compound, symmetry, lab value, theory, average volume per atom [Å³/atom]
MnRuAs, P-62m, volume = 14.76 Å³/atom (diffraction), r²SCAN, 14.8
K2Sr3Si8, R-3m, -, r²SCAN, 34.3
LiCr2O4, P4_122, -, r²SCAN+U, 9.7
β-PbF2, -, volume = 17.38 Å³/atom (diffraction), r²SCAN, 17.3
BaSn2As2, R-3m, -, r²SCAN+rVV10, 29.2
CoTe2I4, P2/c, -, r²SCAN+U+rVV10, 36.4
rocksalt ZrN, -, volume = 11.99 Å³/atom (diffraction), HSE, 11.9
GdIrSn, P-62m, -, r²SCAN+rVV10, 21.2
YFe4Ni8, I4/mmm, -, r²SCAN, 12.2
CuCr2O4, P2_1/c, "CuCr2O4 (I41/amd): volume = 10.10 Å³/atom (293 K, diffraction)", PBE+U, 10.1
ScTa3BeC4, P3m1, -, r²SCAN, 10.8
UNCl, P4/nmm, volume = 17.97 Å³/atom (diffraction), r²SCAN, 18.1
As4OS3·H2O, P1, -, r²SCAN+rVV10, 19.6
NaCuS, Cmcm, -, r²SCAN+rVV10, 18.9
V2FeB2H, P4/mbm, -, r²SCAN, 8.1
Fe3SbAs2O12, I4_1md, -, r²SCAN+U, 10.2
K2Cu2GeS4, P1, -, HSE, 22.4
Ca2MnO4, I4/mmm, -, r²SCAN+U+rVV10, 11.4
K3Cu4Fe2S6, C2/m, -, r²SCAN, 19.5
V7O5, I4/mmm, -, r²SCAN, 10.4
Zr2FeH3, P6_3/mmc, -, r²SCAN, 11.5
PdF4, Pna2_1, PdF4 (Fdd2): volume = 12.57 Å³/atom (diffraction), r²SCAN, 12.4
LiMgZrN2, P3m1, -, r²SCAN, 10.9
Na3MgSbO5, C2/m, -, r²SCAN, 11.3
Li5TmMg2Ir2, R-3m, -, r²SCAN, 17.9
K2Li4Te3, Pnma, -, r²SCAN, 27.9
Na3Cr4F12, R-3, -, r²SCAN+U+rVV10, 12.9
V2BeB6, P6/mmm, -, GGA-PBE, 7.7
LiAuCl2, P42/mcm, -, r²SCAN, 25.7
Rb2TlLuF6, P21/c, -, HSE, 21.1
FeMoCl6, P2, -, r²SCAN+U+rVV10, 22.3
Sr2IrH5, P4/nmm, -, GGA-PBE, 14.1